Calculated properties

DFT (LDA) predicts that A15 W3Si has a V/N of 14 Å³ per atom.

DFT-PBEsol gives intermetallic TiTaCu2 [No. 123] (on the lattice of TiTaRu2) (remark: without LO-TO splitting) a highest Γ-point phonon frequency of 208 cm^-1.

MACE-MPA-0 (machine-learned potential) predicts that BeCdSSe [No. 156] has a VRH shear modulus G of 22.85 GPa, a Hill-averaged Young's modulus of 60.57 GPa, a second-order elastic constant C11 of 72.28 GPa, a second-order elastic constant C12 of 38.64 GPa, a second-order elastic constant C13 of 45.16 GPa and a second-order elastic constant C33 of 147.2 GPa.

DFT (LDA) gives intermetallic BaCd [No. 221] a V/N of 34 Å³ per atom.

SevenNet-l3i5 (machine-learned potential) gives hafnium platinum silicide (HfPtSi) [No. 216] a V/N of 19 Å³ per atom. In experiments on HfPtSi (Pnma), the volume is 15.91 Å³/atom (diffraction).

WC predicts that RhCuAl [F-43m] (on the lattice of AgCuAl) has an electronic DOS in a window of about ±0.2 eV centered on the Fermi energy of 0.526 states/eV per atom and an average v_F of 5.163 10⁵ m/s.

PBE+D3 gives 3C-silicon carbide (+2% uniaxial strain along [110], other dimensions held) (remark: doubtful) an average electron effective mass of 0.30 mₑ. In the lab, unstrained SiC (zincblende, F-43m) shows an electron mass of 0.31 m_e.

DFT-PBEsol gives intermetallic LiMg [No. 187] a second-order elastic constant C33 of 55.54 GPa, a second-order elastic constant C44 of 9.69 GPa, an isotropic Poisson ratio (VRH) of 0.339, a longitudinal wave velocity of the polycrystalline aggregate of 5.530 km/s, a polycrystalline transverse sound velocity of 2.727 km/s and a Debye temperature from elastic constants of 330.6 K.

PET-OMAD-S (machine-learned potential) gives β-cristobalite-type germanium oxide [No. 122] a VRH shear modulus G of 20.02 GPa, a Hill-averaged Young's modulus of 47.94 GPa, a second-order elastic constant C11 of 59.43 GPa, a second-order elastic constant C12 of -5.25 GPa, a second-order elastic constant C13 of 21.57 GPa and a second-order elastic constant C33 of 45.58 GPa. In the lab, GeO2 (amorphous, vitreous) shows a Young's modulus of 45 GPa (77 K). In the lab, GeO2 (rutile structure, P42/mnm) shows a shear modulus of 150.8 GPa (298 K, isotropic average).

DFT-PBEsol gives antifluorite lithium sulphide a lattice parameter a of 5.654 angstrom, a theoretical density of 1.688 g/cc, an average nearest-neighbor distance ⟨d_NN⟩ of 2.448 angstrom and an average nearest-neighbor distance around Li (CN = 4) of 2.448 angstrom. Experiment gives it a = 5.7 Å (fluorite) and a density of 1.66 g/cm³ (given as specific gravity).

HSE06@PBE predicts that SrGaSnH [P3m1] has a theoretical direct band gap of 1.118 eV.

PET-OMat-S (machine-learned potential) gives intermetallic NbWCo6 [No. 187] a formation energy per atom of -0.1 eV/atom.